formula	symmetry	case	theory	calculated band gap [eV]	lab value
ordered Mg0.5Zn0.5O	No. 115	+1% (001) biaxial strain	HSE	3.4	Mg0.5Zn0.5O (alloy): band gap 4.5 eV (film)
KSrZrNbO6	P4/nmm	-	GGA-PBEsol	1.0	-
zinc-blende ZnS	F-43m	+2% uniaxial strain along [111], other dimensions held	rSCAN	2.6	unstrained ZnS (zinc-blende, F-43m): band gap 3.67 eV (298 K, direct, optical absorption)
Fe3S4	No. 216	-	LDA+U	0.0	-
SnSSe	No. 186	-	HSE06+D3(BJ)	0.0	SnSSe (alloy, P-3m1): band gap 1.59 eV (nanostructure, diffuse reflectance)
Rb2Sn2H5Br	No. 123	at p = 1 GPa	r²SCAN	0.0	-
PbCdZrTe4	No. 160	-	GGA-PBEsol	0.0	-
β-Si3N4	P63/m	-2% biaxial strain in the (10-10) plane	GFN1-xTB (tight binding)	4.8	unstrained Si3N4 (amorphous): band gap 5.0 eV (298 K)
MgCd2HgSe4	No. 8	-	HSE06@PBE	1.4	-
TaSbO5	I4mm	at 4.5 GPa	RPBE	2.1	-
SiO2	P6222	-	rSCAN	6.0	SiO2 (phase not stated): band gap 9.0 eV (indirect)
RbF	No. 221	-	B3LYP	8.2	RbF (phase not stated): band gap 10.3 eV (single crystal, direct)
CaMgNH	No. 109	+1.5% (100) biaxial strain	DFT-LDA	1.4	-
BaSrTi2O6	P4/mmm	-	HSE	3.2	BaSrTi2O6 (alloy, Pm-3m): band gap 3.46 eV (film, optical absorption edge)
SnO	Pmn21	-3% biaxial strain in the (010) plane, other dimensions held	HSE03	1.8	unstrained SnO (P4/nmm): band gap 0.7 eV
HfTiO4	Pmmn	-	GGA-PBE	2.3	HfTiO4 (orthorhombic, Pbcn): optical gap 3.42 eV (film, as deposited, indirect allowed transition, XPS Hf:Ti 0.48:0.52, optical absorption)
YTaO4	No. 115	at p = 16 GPa	PBE0@PBE	5.0	YTaO4 (P2/c) at ambient pressure: band gap 5.1 eV (powder, absorption edge and luminescence excitation)
Mg6WSO12	R-3	-	HSE06@PBE	5.0	-
B1 ScAs	-	-	GGA-PBE	0.0	band gap 0 eV (metallic, no gap)
Ruddlesden–Popper Ca3Mn2O7	No. 36	-1.5% uniaxial deformation along [001]	DFT-LDA	0.5	unstrained Ca3Mn2O7 (Cmc21): band gap 1.29 eV (polycrystal, 295 K, diffuse reflectance)
Rb2PbCdI6	No. 123	-	HSE	0.9	-
ζ-Nb2O5	-	under uniaxial strain of +1.6% in the [010] direction, other dimensions fixed	HSE06+D3(BJ)	4.0	unstrained Nb2O5 (phase not stated): band gap 3.4 eV (approximate)
Ba2YNbO6	No. 123	-	DFT-LDA	2.0	Ba2YNbO6 (Fm-3m): band gap 3.8 eV (powder, diffuse reflectance)
GaAs	F-43m	on the lattice of GaP	PBE0	2.5	unstrained GaAs (F-43m): band gap 1.42 eV (300 K, bulk)